First-principles data

PET-OMat-S (machine-learned potential) run on tetragonal Al2PAs in P-4m2, no. 115 finished: cell volume per atom = 22.2 Å^3/atom
PW91 run on LaPd2Si2 in I4/mmm finished: DOS within ~0.2 eV of EF = 0.518 states/eV per atom
RPBE run on Ti3MoRuCo in P4mm finished: total magnetic moment per atom = 0.06 μB per atom
rev-vdW-DF2 run on InGa2BN4 in P3m1 finished: calculated energy band gap = 0.96 eV
PET-MAD-S 1.6+D3(BJ) (machine-learned potential) run on monoclinic antimony tribromide in C2/m, no. 12 finished: cell volume per atom = 33.4 Å^3/atom; vs measured: SbBr3 (P212121): volume 34.39 Å³/atom (diffraction)
MACE-MPA-0 (machine-learned potential) run on L10 iron palladium in P4/mmm, no. 123 finished: incompressibility = 168 GPa
DFT-PBE run on MoReS4 in Pmma finished: DOS within ~0.4 eV of EF = 0.413 states/eV per atom
DFT-PBE run on WMoN2 in P-3m1, -4.5% uniaxial strain along [1-100], other dimensions held finished: avg. NN distance rNN = 2.155 Å, shortest Mo–neighbor distance in the first coordination shell = 2.159 Å, distance from Mo to its farthest first-shell neighbor = 2.166 Å
DFT (LDA) run on monoclinic manganese(II) iodide in C2/m, no. 12, uniaxial ε_[010] = +3.6%, ε⊥ = 0 finished: total magnetic moment per atom = 0.00 μB per atom
SevenNet-l3i5 (machine-learned potential) run on tetragonal Cd5S2SeTe2 in I-4m2, no. 119, uniaxially strained by +2.4% along [001] finished: strain energy Es = 1.250 meV per atom, tension-positive uniaxial stress = 0.563 GPa
PBE+D4 run on trigonal HgZnSTe in P3m1, no. 156 finished: cell volume per atom = 27.0 Å^3/atom
rigid-ion Morse (force field) run on rhombohedral Mg2TiSiO6 in R3, no. 146, uniaxially strained by +2.4% along [11-20] finished: strain energy Es = 4.512 meV per atom, tension-positive uniaxial stress = 6.217 GPa
DFT-r2SCAN run on NiAs-type NiBi in P63/mmc, +1% uniaxial strain along [0001] finished: DOS within ~0.2 eV of EF = 0.612 states/eV per atom, average electron speed at the Fermi level = 6.476 10⁵ m/s, strain energy Es = 0.444 meV per atom, tension-positive uniaxial stress = 0.753 GPa
DFT-PBE run on TaNbCo4 in P-3m1, -2% biaxial strain in the (0001) plane finished: total magnetic moment per atom = 0.00 μB per atom
DFT-PBEsol run on YSc2InN4 in P2/m finished: E_form = -1.65 eV/atom
rev-vdW-DF2 run on Sn3ZrS4Se4 in P-3m1, on the lattice of Sn3GeS4Se4 finished: harmonic average of the effective mass of holes over crystal directions = 0.526 m₀
EAM (force field) run on orthorhombic TiCoNi2Al2 in Amm2, no. 38, uniaxially strained by +1.6% along [010] (remark: doubtful: it relaxed to a cell whose proportions differ from the given one's by over 8%) finished: strain energy Es = 0.716 meV per atom, tension-positive uniaxial stress = 1.053 GPa
DFT-PBE run on zinc-blende indium nitride, -3% biaxial strain parallel to (001) finished: volumetric mass density = 6.803 g/cm^3, avg. NN distance rNN = 2.172 Å, shortest N–neighbor distance in the first coordination shell = 2.172 Å, distance from N to its farthest first-shell neighbor = 2.172 Å, lattice strain perpendicular to the (001) planes = 3.686 %; vs measured: unstrained InN (cubic, F-43m): density 6.97 g/cm³ (X-ray)
DFT-PBEsol run on tetragonal HfNbO4 in P-4m2, no. 115, uniaxially strained by +2.4% along [001] finished: mean transverse strain ε_trans = -0.269 %
DFT-r2SCAN run on C14 Laves phase TiFe2 in P6_3/mmc, no. 194, uniaxially strained by +2.4% along [0001] (remark: doubtful) finished: calculated energy band gap = 0.00 eV
DFT-r2SCAN run on monoclinic MnCoP2O7 in C2, no. 5 finished: total magnetic moment per atom = 0.00 μB per atom
AM05 run on tetragonal PdNi3 in P4/mmm, no. 123 finished: DOS within ~0.2 eV of EF = 1.817 states/eV per atom, spin polarization near the Fermi level = -78.37 %, largest single-site spin moment (m_max) = 0.709 μ_B
PBE+D3(BJ) run on hexagonal Ta3SeI7 in P6_3mc, no. 186, at 2 GPa finished: cell volume per atom = 28.4 Å^3/atom
CHGNet 0.3.0 (machine-learned potential) run on Ti3VSi8 in C222, -2% biaxial strain in the (001) plane finished: cell volume per atom = 13.5 Å^3/atom
DFT-PBEsol run on CaPbTi2O6 in P4/mmm, at 2 GPa finished: cell parameter a = 5.479 Å, c-axis length = 3.872 Å, volumetric mass density = 6.271 g/cm^3, avg. NN distance rNN = 2.094 Å, shortest Ca–neighbor distance in the first coordination shell = 2.709 Å, distance from Ca to its farthest first-shell neighbor = 2.740 Å
PET-OMat-S (machine-learned potential) run on hexagonal ScCr2 in P6_3/mmc, no. 194 finished: elastic stiffness constant C44 = 17.72 GPa, νH = 0.393, vL (polycrystal) = 5.547 km s⁻¹, transverse acoustic velocity vT in polycrystalline form = 2.333 km s⁻¹, Debye temperature from elastic constants = 319.6 K
DFT-PBEsol run on monoclinic IrNi3GeSi3 in Pm, no. 6 finished: DOS within ~0.2 eV of EF = 0.271 states/eV per atom
PET-OMat-S (machine-learned potential) run on monoclinic Ta3NiSi4 in Pm, no. 6 finished: cell volume per atom = 14.7 Å^3/atom
DFT-PBEsol run on BaPbTi2O6 in Amm2, -1.6% uniaxial strain along [001] finished: distance from Ba to its farthest first-shell neighbor = 2.865 Å, mean transverse strain ε_trans = 0.254 %
DFT-PBEsol run on hexagonal BeCrN2 in P6_3/mmc, no. 194 finished: E_form = -0.80 eV/atom
PET-OMat-S (machine-learned potential) run on hexagonal molybdenum phosphide in P-6m2, no. 187, +1.2% biaxial strain parallel to (0001) finished: lowest zone-center optical phonon frequency (negative if imaginary) = 358.7 1/cm
DFT (LDA) run on GaAlBi2 in P3m1, -2.4% uniaxial strain along [0001] (remark: doubtful: the k-mesh, or the interpolation on it, may be too coarse) finished: DOS within ~0.2 eV of EF = 0.050 states/eV per atom